Computed values

hexagonal Sc₆PtTe₂ in P6̄2m | DFT-LDA | N(E) within ~0.2 eV of E_F 1.294 states/eV per atom
tetragonal W₂FeB₂ in P4/mbm, +1.5% uniaxial strain along [001] | TPSS | volume 10.5 Å^3/atom
Ga2B2N3As in P3m1, at 2 GPa | HSE | N(E) within ~0.2 eV of E_F 0.184 states/eV per atom
rhombohedral Sn₂Zn₃S₃Se₂ in R3m | PET-OMat-S (machine-learned potential) | formation enthalpy -0.52 eV per atom
monoclinic Hf₂TiPd₂Ni₂Sb₄ in Pm | r²SCAN | a-axis lattice constant 6.762 angstrom | unit-cell edge length b 4.086 angstrom | c 7.613 angstrom | density ρ 9.649 g/cm3 | mean NN distance 2.604 angstrom | interaxial angle β in the conventional cell 90.11 °
TiPdGe in Pnma, -1.5% biaxial strain in the (100) plane | r²SCAN | optical reflectivity at a wavelength of 589 nm 54.92 % | real part of the complex refractive index at 589 nm 3.301 | 589 nm extinction coefficient 3.285 | real part of the complex refractive index at 193 nm 1.651 | 193 nm extinction coefficient 1.938
monoclinic MgGa in C2/m | PET-MAD-S 1.6 (machine-learned potential) | volume 19.0 Å^3/atom; vs measured: MgGa (I41/a): volume 19.16 Å³/atom (diffraction)
YCuO3 in Pm-3m | r²SCAN | density ρ 6.317 g/cm3 | mean NN distance 2.030 angstrom | a-axis lattice constant 3.749 angstrom | ⟨d_NN⟩ (Y site, 12-fold coordination) 2.651 angstrom
rhombohedral CeNF in R3̄m, +1.8% shear strain between [1-100] and [0001] | GGA-PBEsol (remark: doubtful) | electron effective mass 6.28 m_0
chromium gallium carbide MAX phase | SevenNet-0 (machine-learned potential) | B_0 145 GPa; vs measured: bulk modulus 188 GPa (MAX phase)
Co6Ni2AgAl6 in Fmmm | PET-OMat-S (machine-learned potential) | formation enthalpy -0.33 eV per atom
trigonal Hg₃Zn₅S₅Se₃ in P3m1, -1% biaxial strain in the (0001) plane | MACE-MPA-0 (machine-learned potential) | strain energy 1.407 meV atom⁻¹ | mean biaxial stress (tension positive) -0.956 GPa